First-principles data

Crystal; Space group; System; observed; Functional; Remark; Result
rhombohedral SiGe4; R-3m, no. 166; ε_biax = +2% in the (11-20) plane, all other strains zero; unstrained Ge0.8Si0.2 (diamond, random alloy, Fd-3m): band gap = 0.85 eV (300 K); HSE06 hybrid DFT; -; computed energy gap 0.74 eV
tetragonal Al3CuRu; I4mm, no. 107; -; -; DFT-LDA; -; atomic volume 13.1 Å³/atom
rhombohedral In2S2Se; R-3m, no. 166; -; -; rev-vdW-DF2; without LO-TO splitting; highest-frequency Γ mode without LO–TO splitting 273 cm-1
rhombohedral TaLaMg2O6; R-3, no. 148; pressurized to 7.5 GPa; -; DD-RSH-CAM; -; "computed lowest direct band-gap energy E_dir 7.187 eV; median of the energy distribution of optical transitions 11.98 eV"
15R-ZnS; R3m; -; "ZnS (cubic, F-43m): electronic permittivity = 5.1 (298 K); ZnS (phase not stated): refractive index = 2.368 (single crystal, at 589.3 nm, 300 K); ZnS (wurtzite, P63mc): size of the birefringence = 0.02"; r2SCAN meta-GGA; -; "lowest optical phonon frequency at Γ (imaginary shown as negative) 49.48 cm-1; mean high-frequency relative permittivity 5.412; polarization-averaged long-wavelength refractive index 2.326; Δn (ne − no) 0.010"
monoclinic Cd2ZnCo2La4; Pm, no. 6; +3% (001) biaxial strain; -; vdW-DF3-opt2; -; average DOS within approximately ±0.2 eV of the Fermi level 0.822 states/eV per atom
triclinic MnGeF6; P-1, no. 2; -; -; MACE-MPA-0 (machine-learned potential); -; atomic volume 14.6 Å³/atom
monoclinic HgPb2O2Cl2; C2/m, no. 12; +1.2% (010) biaxial strain; -; r2SCAN+rVV10; -; "median of the energy distribution of optical transitions 6.622 eV; strain-induced change in total energy 0.772 meV/atom; ⟨σ∥⟩ (tension positive) 0.612 GPa"
hexagonal Co2ScC; P6_222, no. 180; -; -; DFT (PBEsol); -; atomic volume 11.1 Å³/atom
cubic Ag3Ti; Fm-3m, no. 225; -; -; v2-sregTM; -; "reflectivity at 589 nm 45.63 %; n at 589 nm 2.864; extinction coefficient at 589 nm 2.478; n at 193 nm 1.234; extinction coefficient at 193 nm 1.948"
hexagonal SiSe2; P6_322, no. 182; -; -; HSE06 hybrid DFT; -; "computed lowest direct band-gap energy E_dir 1.413 eV; mh* (harmonic average over directions) 0.742 mₑ"
tetragonal Cd5Zn3Sr2; P-4m2, no. 115; -; -; PET-MAD-S 1.6 (machine-learned potential); -; "Voigt–Reuss–Hill shear modulus 17.37 GPa; Young's modulus (Voigt–Reuss–Hill average) 46.24 GPa; C11 72.17 GPa; C12 21.28 GPa; C13 41.10 GPa; C33 60.75 GPa"
Rb2CaBr4; I4/mmm; -; -; r2SCAN meta-GGA; -; atomic volume 39.3 Å³/atom
orthorhombic InNi2; Cmcm, no. 63; [100] axis strained by +3%, remaining dimensions unchanged; -; DFT (PBEsol); -; "average DOS within approximately ±0.2 eV of the Fermi level 0.736 states/eV per atom; strain-induced change in total energy 6.175 meV/atom; uniaxial stress (+ tensile, − compressive) 5.107 GPa"
monoclinic Sn2Cd2PSb3; C2, no. 5; -; -; WC; doubtful: it includes the strain energy of another functional's geometry; heat of formation 0.00 eV per atom
hexagonal CdMgSe2; P-6m2, no. 187; -; -; PET-MAD-S 1.6 (machine-learned potential); -; heat of formation -1.04 eV per atom